First-principles data

Task: estimate the DFT (PBE) result for a 2D form of NiBr2 (nickel bromide) (-2% in-plane uniaxial strain perpendicular to the shortest lattice vector).
Answer: net magnetization 0.67 μB/atom

Experimentally, unstrained BaTiO3 (phase not stated) has an electron mass of 10 m_e (smallest effective mass, slightly oxygen-deficient).
Task: estimate the DFT (PBE) result for rhombohedral barium titanate (R3m) (+3% isotropic strain within the (0001) plane).
Answer: electron effective mass 2.44 mₑ

Q: What does WC give for antifluorite magnesium stannide (Fm-3m) (lattice parameters set to Mg2Pb values) (remark: doubtful)?
A: The near-Fermi-level density of states (DOS, window half-width ≈ 0.2 eV) is 0.083 states/eV per atom.

When Bi8Te9 (R-3m) is measured, a = 4.425 Å (powder XRD).
Task: estimate the r2SCAN+D3(BJ) result for Bi8Te9 (R-3m).
Answer: lattice constant a 4.415 Å, cell parameter along the c axis 105.6 Å, ρ 7.882 g/cc and average nearest-neighbor distance 3.095 Å

Q: What does HSE06@PBE give for CsKTeCl6 (F-43m) (uniaxial strain ε = -1% along [110])?
A: The calculated energy band gap is 3.45 eV.

Task: estimate the DFT-LDA result for WMo3Te8 (Imm2) (remark: doubtful: it includes the strain energy of another functional's geometry).
Answer: ΔHf -0.15 eV atom⁻¹

Task: estimate the DFT (PBE) result for InAuP2 (P-4m2) (lattice parameters set to InGaP2 values).
Answer: calculated energy band gap 0.00 eV

Task: estimate the DFT (PBEsol) result for InGa4AlP6 (R3) (-1% isotropic strain within the (0001) plane).
Answer: lattice strain perpendicular to the (0001) planes 0.457 %

Task: estimate the PBE+D3 result for Si5C3Ge2 (R3m) (+1% isotropic strain within the (0001) plane).
Answer: near-Fermi-level density of states (DOS, window half-width ≈ 0.2 eV) 0.219 states/eV per atom

Task: estimate the PET-MAD-S 1.6 (machine-learned potential) result for NbTi3Si4 (Pmmm) (-0.75% isotropic strain within the (100) plane).
Answer: V/N 14.7 Å3/atom

Q: What does PET-OMAD-S (machine-learned potential) give for TiNbO4 (Cmmm) (-2% isotropic strain within the (100) plane)?
A: The V/N is 10.6 Å3/atom.

Q: What does LAK give for a sheet of AgInI2 (remark: doubtful: the k-points may have missed a band edge, or a crossing of bands)?
A: The electron effective mass is 0.55 mₑ.